Calculated properties

Crystal	Symmetry	System	Method	Poisson's ratio (Voigt–Reuss–Hill average)	Longitudinal sound speed in the polycrystalline material [km/s]	Transverse sound velocity vt of the polycrystalline aggregate [km/s]	Debye temperature ΘD from the average sound velocity [K]	experiment
cubic boron antimonide	-	-	PET-OMAD-S (machine-learned potential)	0.211	5.597	3.389	426.9	-
B2 ScAu	-	-	DFT-PBEsol	0.348	3.997	1.932	242.9	-
B1 sodium fluoride	-	-	PET-OMAD-S (machine-learned potential)	0.223	5.621	3.356	475.9	Poisson's ratio 0.24 (cubic, polycrystal, 293 K), longitudinal speed of sound 5.67 km/s (298 K), transverse speed of sound 3.323 km/s (NaCl structure, polycrystal, derived from elastic constants and density, VRH average), Debye temperature 492 K (NaCl structure, from elastic constants, near 0 K)
Mo3Ag	Cmmm	-	DFT-PBEsol	0.394	5.255	2.194	295.5	-
rock-salt rubidium bromide	-	-	DFT-PBE	0.274	2.532	1.412	133.4	Poisson's ratio 0.29 (polycrystal, 298 K), longitudinal speed of sound 2.59 km/s (at 298 K), transverse speed of sound 1.403 km/s (isotropic speed), Debye temperature 131 K (calorimetric, low-temperature limit)
CsBr (cesium bromide)	Pm-3m, no. 221	in the CsCl lattice	DFT-r2SCAN	0.279	3.178	1.760	177.7	unstrained CsBr (CsCl structure, Pm-3m): Poisson's ratio 0.266 (polycrystal, 298 K, Voigt-Reuss-Hill average of single-crystal constants, from single-crystal elastic constants), transverse speed of sound 1.393 km/s (polycrystal, derived from elastic constants and density, VRH average); unstrained CsBr (CsCl type, Pm-3m): longitudinal speed of sound 2.491 km/s (single crystal, 286 K, Hill average of single-crystal constants, ultrasonic pulse), Debye temperature 130 K (calorimetric)
TiNbCN	Pmm2, no. 25	-	DFT-PBEsol	0.304	8.114	4.308	653.9	TiNbCN (alloy, Fm-3m): Poisson's ratio 0.22 (sound velocity)
rock-salt lithium bromide	-	-	DFT-PBEsol	0.230	3.869	2.292	279.4	Poisson's ratio 0.253 (rock salt, 295 K, Hill average of single-crystal elastic constants, ultrasonic pulse), longitudinal speed of sound 3.62 km/s (at 298 K), transverse speed of sound 2.083 km/s (rock salt, 295 K, Hill average of single-crystal elastic constants, ultrasonic pulse), Debye temperature 244 K (300 K, from elastic constants, elastic origin inferred)